Simulation summary

Task: estimate the LAK result for CoNiAl (F-43m).
Answer: DOS within ~0.2 eV of EF 1.147 states/eV per atom, average vF 2.840 10⁵ m/s, spin polarization near EF -66.22 % and largest local magnetic moment (spin contribution) 2.035 Bohr magnetons

Q: What does GGA-PBE give for NbV (Pm3̄m)?
A: The DOS within ~0.2 eV of EF is 1.855 states/eV per atom, the average vF is 4.051 10⁵ m/s, the Voigt–Reuss–Hill shear modulus is 24.61 GPa, the aggregate Young's modulus Y (VRH) is 70.52 GPa, the second-order elastic constant C11 is 251.6 GPa and the second-order elastic constant C12 is 137.2 GPa.
Measurements on NbV (alloy, Im-3m) find a shear modulus of 39.7 GPa (Hill average of constants from in-situ neutron diffraction) and a Young's modulus of 109.7 GPa (Hill average of constants from in-situ neutron diffraction).

Q: What does r²SCAN give for delta-NTi (+1.6% uniaxial strain along [111])?
A: The DOS within ~0.2 eV of EF is 0.402 states/eV per atom and the average vF is 7.347 10⁵ m/s.

Q: What does LAK give for AlCoFe₂ (P4/mmm)?
A: The DOS within ~0.2 eV of EF is 0.781 states/eV per atom, the average vF is 2.945 10⁵ m/s, the spin polarization near EF is -64.35 % and the largest local magnetic moment (spin contribution) is 2.635 Bohr magnetons.

Q: What does GGA-PBEsol give for Co₃NiPt (P3m1)?
A: The DOS within ~0.2 eV of EF is 0.928 states/eV per atom, the spin polarization near EF is -66.75 % and the largest local magnetic moment (spin contribution) is 1.811 Bohr magnetons.

Q: What does AM05 give for SrPt5 (P6/mmm) (on the lattice of CaPt5)?
A: The DOS within ~0.2 eV of EF is 0.571 states/eV per atom.

Task: estimate the LDA result for CN₂Nb₂Ta (C2) (remark: doubtful: the k-mesh, or the interpolation on it, may be too coarse).
Answer: DOS within ~0.2 eV of EF 0.423 states/eV per atom

Task: estimate the AM05 result for ThRu3Si2 (P6/mmm) (+3% biaxial strain in the (11-20) plane, other dimensions held).
Answer: DOS within ~0.2 eV of EF 0.736 states/eV per atom

Q: What does GGA-PBE give for C₂SiW (P6₃mc) (-3.6% biaxial strain in the (10-10) plane, other dimensions held)?
A: The DOS within ~0.2 eV of EF is 0.438 states/eV per atom, the strain energy is 58.07 meV per atom and the average in-plane stress (tensile positive) is -22.79 GPa.

Task: estimate the TPSS result for Heusler LiNi₂Sn (on the lattice of MnNi2Sn).
Answer: DOS within ~0.2 eV of EF 0.651 states/eV per atom, average vF 5.153 10⁵ m/s and largest local magnetic moment (spin contribution) 0.000 Bohr magnetons

Task: estimate the r²SCAN result for a 2D form of HfSe₄Sn.
Answer: DOS within ~0.2 eV of EF 0.138 states/eV per atom

Task: estimate the LAK result for FeNi₄Ru₃ (R3̄m) (at 7.5 GPa).
Answer: DOS within ~0.2 eV of EF 0.849 states/eV per atom, spin polarization near EF -2.11 % and largest local magnetic moment (spin contribution) 3.127 Bohr magnetons

Task: estimate the LDA result for NaCl-type OV.
Answer: DOS within ~0.2 eV of EF 1.148 states/eV per atom and average vF 4.493 10⁵ m/s

Q: What does LDA give for Al₈LaZr (C2/m)?
A: The DOS within ~0.2 eV of EF is 0.550 states/eV per atom.

Task: estimate the revTPSS result for bcc Fe.
Answer: DOS within ~0.2 eV of EF 0.909 states/eV per atom, average vF 4.164 10⁵ m/s, spin polarization near EF 47.23 % and largest local magnetic moment (spin contribution) 2.166 Bohr magnetons
Measurements on Fe (Im-3m) find an ordered moment of 2.2 μB (for Fe, polarized neutron diffraction).

Q: What does PBE+SOC give for rhombohedral Sb (+1.5% uniaxial strain along [0001], other dimensions held) (remark: doubtful: the k-mesh, or the interpolation on it, may be too coarse)?
A: The DOS within ~0.2 eV of EF is 0.064 states/eV per atom.